{"formula": "rock salt SSr", "xc": "GW (G0W0 from LDA)", "theoretical band-gap energy [eV]": 4.05, "expt.": "band gap 4.32 eV (an indirect gap, at an unstated temperature)"}
{"formula": "CuAu-ordered GaAlN2", "sg": "P-4m2", "case": "+1.6% biaxial strain in the (001) plane", "xc": "GW (G0W0 from PBE)", "theoretical band-gap energy [eV]": 4.23}
{"formula": "AsGaPSc", "sg": "R3m", "xc": "PBEsol0", "theoretical band-gap energy [eV]": 2.02}
{"formula": "zinc blende SZn", "xc": "HSE06@PBE", "theoretical band-gap energy [eV]": 3.40, "expt.": "band gap 3.8 eV (zincblende, direct)"}